crystal & symmetry & case & method & remark & result & experimental value \\
\hline
ZnCd & C2/m & - & PBEsol & - & density of electronic states g(E) within roughly 0.4 eV on either side of the Fermi level 0.256 states/eV per atom; free-carrier plasma energy averaged over all directions 8.350 eV; product of resistivity and electron mean free path, averaged over directions 10.40 10⁻¹⁶ Ω m²; enthalpy of mixing ΔH$_{mix}$ with respect to pure P63/mmc zinc and P63/mmc cadmium 66.32 meV per atom & - \\
K2NiF4-type Sr$_2$MoO$_4$ & - & - & PBEsol+U & - & density of electronic states g(E) within roughly 0.4 eV on either side of the Fermi level 0.358 states/eV per atom & - \\
LuTiSi & P4/nmm & neutral Ti vacancy, 24-atom cell & r2SCAN+D3(BJ) & - & density of electronic states g(E) within roughly 0.4 eV on either side of the Fermi level 0.932 states/eV per atom & - \\
ordered InSe$_{0.5}$S$_{0.5}$ & P6$_3$mc, no. 186 & freestanding sheet, 3L & PBE+D3(BJ) & - & avg. NN distance r$_{NN}$ 2.595 Å; height difference Δz between the highest and lowest atoms 21.73 Å; mean interlayer spacing ⟨d⟩ 8.229 Å & - \\
BaGa$_2$As$_2$(010) surface & P2$_1$/c, no. 14 & d$_{slab}$ = 9.9 Å & BLYP+D3 & - & electron affinity (EA) 2.07 eV & - \\
ordered Cs$_2$Te$_{0.5}$Se$_{2.5}$ & Cm, no. 8 & - & PBE & - & m$_h$* (harmonic average over directions) 2.274 m_0; mixing energy relative to Cs$_2$Te$_3$ and Cs$_2$Se$_3$ in the Cc structure -22.29 meV per atom & - \\
SbBiSeTe$_2$ & R3m, no. 160 & freestanding sheet, 2L & PBE+D3(BJ) & - & avg. NN distance r$_{NN}$ 3.013 Å; height difference Δz between the highest and lowest atoms 17.05 Å; mean interlayer spacing ⟨d⟩ 9.899 Å & - \\
γ-Si3N4 & Fd-3m & - & LDA & - & computed max. energy gap near E$_F$ 3.200 eV; computed energy separation between the highest filled and lowest empty states 3.200 eV & band gap = 4.8 eV (cubic spinel, powder, soft X-ray absorption and emission spectroscopy) \\
In$_3$P$_2$Sb & I$\bar{4}$m2, no. 119 & - & r2SCAN & - & K$_0$ 58 GPa & - \\
C49 TiSi$_2$(100) surface & Cmcm, no. 63 & d$_{slab}$ = 7.1 Å & r2SCAN & doubtful: it includes the strain energy of another functional's geometry & surface energy per unit area 2.13 J/m^2 & - \\
PdIn$_2$(010) surface & I4/mmm, no. 139 & d$_{slab}$ = 3.7 Å & MACE-MPA-0 (machine-learned potential) & - & surface energy per unit area 0.59 J/m^2 & - \\
Si2CGe & P-4m2 & - & optB88-vdW & - & density of electronic states g(E) within roughly 0.2 eV on either side of the Fermi level 0.085 states/eV per atom & - \\
Ru$_2$Pt & R32, no. 155 & - & rSCAN & - & density of electronic states g(E) within roughly 0.4 eV on either side of the Fermi level 1.126 states/eV per atom & - \\
ordered In$_{0.8}$Al$_{0.2}$Sb(010) surface & Cm, no. 8 & d$_{slab}$ = 6.9 Å & r2SCAN & - & avg. NN distance r$_{NN}$ 2.769 Å; slab thickness d between the centres of the outermost atoms 5.199 Å; minimum distance between any two atoms 2.650 Å & - \\
YSc$_2$InN$_4$ & Pmmm, no. 47 & carbon substitutional on nitrogen (C$_{\mathrm{N}}$) (next to 2 In, 2 Sc and 2 Y), sublattice concentration 1/16 & PBEsol & - & substitutional energy 3.78 eV & - \\
ordered Sn$_{0.75}$Ge$_{0.25}$Se$_2$ & P$\bar{3}$m1, no. 164 & vanadium substitutional on tin (site 1 of 2), sublattice concentration 1/9 & PBE+D3(BJ) & doubtful: the moment doesn't fit the electron count, so bands are partly filled on this k-mesh & total spin moment m$_s$ of the cell 1.297 Bohr magnetons; largest local magnetic moment (spin contribution) 1.028 Bohr magnetons & - \\
Hf$_2$Sn$_2$Se$_3$S$_5$ & P1, no. 1 & arsenic substitutional on sulfur (As$_{\mathrm{S}}$) (site 1 of 5), sublattice concentration 1/10 & r2SCAN+rVV10 & doubtful: it includes the strain energy of another functional's geometry & substitutional energy 2.99 eV & - \\
MoGeSi & Cmcm, no. 63 & - & SevenNet-0 (machine-learned potential) & - & mean atomic volume 14.6 Å³/atom & - \\
ordered AlP$_{0.6}$As$_{0.4}$(11$\bar{2}$0) surface & R3m, no. 160 & d$_{slab}$ = 4.0 Å & PBE & - & avg. NN distance r$_{NN}$ 2.332 Å; slab thickness d between the centres of the outermost atoms 2.598 Å; minimum distance between any two atoms 2.302 Å & - \\
Ga3Al2P3As2 & Cm & Si substituting for Ga (next to 4 As), 1 in 9 & PBEsol & - & lattice constant a 6.783 Å; length of lattice vector b 3.920 Å; c-axis length 16.07 Å; average nearest-neighbor distance at the 4-coordinate dopant site 2.375 Å; lattice volume change on a per-atom basis -0.256 % & - \\
α-MoB2 & P6/mmm & (10-11) surface, 4.1 Å film & LDA & doubtful: it includes the strain energy of another functional's geometry & surface energy per unit area 2.00 J/m^2 & - \\
B20 MnSi & P213 & (001) surface, 4.5 Å film & LDA & - & work function φ 4.42 eV & - \\
PdNi2 & Immm & (100) surface, 4.0 Å film & PBE & - & computed E$_g$ 0.00 eV & - \\
Bi$_5$SbSeTe$_8$ & Cm, no. 8 & - & MACE-MPA-0+D3(BJ) (machine-learned potential) & - & heat of formation -0.25 eV per atom & - \\